DFT results

With DFT-r2SCAN, we obtain for MgPd2Pb (Fm-3m) a volume of 17.8 Å³/atom.
With r2SCAN+U, we obtain for KNiP3O9 (R3) a volume of 14.7 Å³/atom. In experiments on KNiP3O9 (R3), the volume is 14.58 Å³/atom (diffraction).
Calculations on Cr2Co3Ge2 (R3m) with DFT-r2SCAN yield a volume of 12.6 Å³/atom.
With DFT-r2SCAN, we obtain for Li2PtH6 (Fm-3m) a volume of 8.3 Å³/atom.